Simulation summary

When Fe replacing Ir (next to 3 Al and 6 Th) in trigonal ThIrAl in P31m (1 out of 9) is calculated with DFT (LDA), the N(E) within ~0.4 eV of EF is 0.696 states/eV per atom.
When Ac replacing Ba in rhombohedral Ba₂LaTaO₆ in R-3 (1 out of 8) is calculated with DFT-PBEsol, the calculated widest gap in the density of states around EF is 3.728 eV and the calculated HOMO-LUMO energy gap ΔEHL is 0.000 eV.
When a (001) film of La3Ag2Al4 (about 8 Å thick (on the ordered crystal's own axes), with In for the outermost Al) is calculated with DFT-HSE06, the work function Φ is 3.60 eV.
When the (11-20) surface of ThCd2 in P6/mmm (5.0 Å film) is calculated with r2SCAN+D3(BJ)-ATM, the work function Φ is 3.90 eV.
When Ta3W2Mo in P3m1 is calculated with EAM (force field) (remark: without LO-TO splitting), the top zone-centre optical mode is 212 1/cm.
When the (0001) surface plane of trigonal Sr₃As₂ (strontium arsenide) in P-3m1 (film thickness 13.5 Å) is calculated with DFT-r2SCAN, the surface energy γ is 0.44 J/m^2.
We ran r2SCAN+SOC on Zr replacing Sr (14-fold site) in hexagonal Sr₅As₃ in P6₃/mcm (1 out of 30) and found that its N(E) within ~0.4 eV of EF is 0.338 states/eV per atom.
We ran DFT-PBEsol on a (0001) film of Mg4PdZn2 (about 7 Å thick (on the ordered crystal's own axes), with Li for the outermost Mg) and found that its work function Φ is 3.11 eV.
We ran DFT-r2SCAN on a neutral Co-site vacancy in tetragonal TiIrCoAl in P4mm (32-atom supercell) (remark: doubtful: the cells may be in different spin or electronic states, so their differences needn't come from the stated change) and found that its N(E) within ~0.4 eV of EF is 0.408 states/eV per atom and its M_tot per cell is 5.433 Bohr magnetons.
When a tetragonal RuPt₈(110) slab in I4/mmm (film thickness 11.7 Å) is calculated with DFT-r2SCAN, the work function Φ is 5.65 eV.
When monoclinic Nb₄GeSe₈ in C2/m is calculated with r2SCAN+rVV10, the ΔHf is -0.90 eV per atom.
When orthorhombic Pd₄NiCuSn₂ in Pmmm is calculated with DFT-HSE06, the compression modulus is 155 GPa.
When a neutral Pd-site vacancy in tetragonal BaPdGeSi₂ in I4mm (45-atom supercell) is calculated with DFT-HSE06, the N(E) within ~0.4 eV of EF is 0.322 states/eV per atom.
We ran AM05 on Cd replacing Cu in tetragonal LuCu₂O₄ in I4₁/a (1 out of 8) (remark: doubtful: the run may have ended in a false, metastable or unconverged electronic or spin state) and found that its N(E) within ~0.4 eV of EF is 0.407 states/eV per atom, its spin polarisation near the Fermi level is 0.51 %, its M_tot per cell is 0.106 Bohr magnetons and its largest on-site spin moment is 0.034 Bohr magnetons.
When a sheet of HfTaSnSe6 in Cm (1 layer) is calculated with r2SCAN+D3(BJ), the N(E) within ~0.2 eV of EF is 0.233 states/eV per atom.
When monoclinic SbSeS in Cm is calculated with r2SCAN+D3(BJ), the conduction-band effective mass is 0.30 m_e.
When a neutral Mg-site vacancy (site 2 of 3) in monoclinic SrMg₆In₆ in C2/m (supercell size: 26 atoms, reference: pure elements) is calculated with DFT-r2SCAN (remark: doubtful), the energy of formation is 0.71 eV.
When monoclinic Y₂Sc₄AlIn₃N₁₀ in C2 is calculated with SevenNet-0 (machine-learned potential), the ΔHf is -1.12 eV per atom.
When orthorhombic Yb₃AgHg₂Ge₃ in Amm2 is calculated with DFT-r2SCAN, the mass density is 10.61 g/cm^3, the nearest-neighbor distance averaged over all atoms is 2.820 angstrom, the unit-cell parameter a is 4.291 angstrom, the cell parameter along the b axis is 12.62 angstrom, the c lattice constant is 7.197 angstrom and the average distance from Ag to its 12 nearest neighbors is 3.111 angstrom.
When Sc2HfIn in P4/mmm is calculated with PET-OMat-S (machine-learned potential) (remark: without LO-TO splitting), the top zone-centre optical mode is 196 1/cm.
When Br replacing S (site 2 of 3) in triclinic V₂S₃ (vanadium(III) sulfide) in P-1 (1 out of 18) is calculated with DFT-PBEsol, the unit-cell parameter a is 5.635 angstrom, the cell parameter along the b axis is 5.624 angstrom, the c lattice constant is 6.615 angstrom, the ⟨dNN⟩ (dopant site, 4-fold coordination) is 2.633 angstrom and the volume change per atom is 2.128 %.
When zinc-blende MgSe in F-43m is calculated with DFT-HSE06, the compression modulus is 50 GPa. In the lab, MgSe (Fm-3m) shows a bulk modulus of 62.8 GPa (powder, energy-dispersive X-ray diffraction under pressure).
We ran SevenNet-l3i5 (machine-learned potential) on Ba2SrCa in R3m and found that its volume per atom is 56.3 Å^3/atom.
We ran DFT-HSE06 on orthorhombic HfTiPd₄ in Cmmm and found that its N(E) within ~0.4 eV of EF is 0.443 states/eV per atom.
We ran DFT-HSE06 on a (11-20) thin film of KYbS₂ (thickness of about 8 Å, with substitution of the outermost K by Cs) (remark: 4f levels left out) and found that its ionization potential is 4.75 eV.
When triclinic Cr₅WOs₂S₈ in P1 is calculated with MACE-MPA-0 (machine-learned potential), the Hill-averaged shear modulus GH is 35.96 GPa, the polycrystalline Young's modulus (Hill) is 96.88 GPa, the frequency of the highest optical mode at Γ in the computed cell is 364.1 1/cm, the Poisson's ratio (Voigt–Reuss–Hill average) is 0.347, the longitudinal sound velocity vl (polycrystalline) is 4.437 km/s and the polycrystalline transverse sound velocity is 2.148 km/s.
When W replacing Ta in tetragonal TaPd in P4/nmm (1 out of 16) is calculated with DFT-PBEsol, the substitution energy is 1.12 eV.
We ran DFT (LDA) on a trigonal WTi₂O₆(10-10) slab in P-31m (film thickness 17.2 Å) and found that its N(E) within ~0.2 eV of EF is 0.723 states/eV per atom, its spin polarisation near the Fermi level is 2.41 % and its largest on-site spin moment is 0.333 Bohr magnetons.
We ran DFT-HSE06 on Cu substituting for Ni in NiIn2Te4 in I-4 (1 in 5) (remark: doubtful: the cells may be in different spin or electronic states, so their differences needn't come from the stated change) and found that its substitution energy is -1.31 eV.
When Pt2Pd2Ni5 in C2/m is calculated with EAM (force field), the volume per atom is 12.5 Å^3/atom.
When trigonal PbVAsO₆ in P312 is calculated with DFT-HSE06, the calculated widest gap in the density of states around EF is 1.460 eV and the calculated HOMO-LUMO energy gap ΔEHL is 1.460 eV.
We ran DFT-PBEsol on a trigonal HgBiAs(11-20) slab in P3m1 (film thickness 8.2 Å) and found that its electron affinity is 4.04 eV.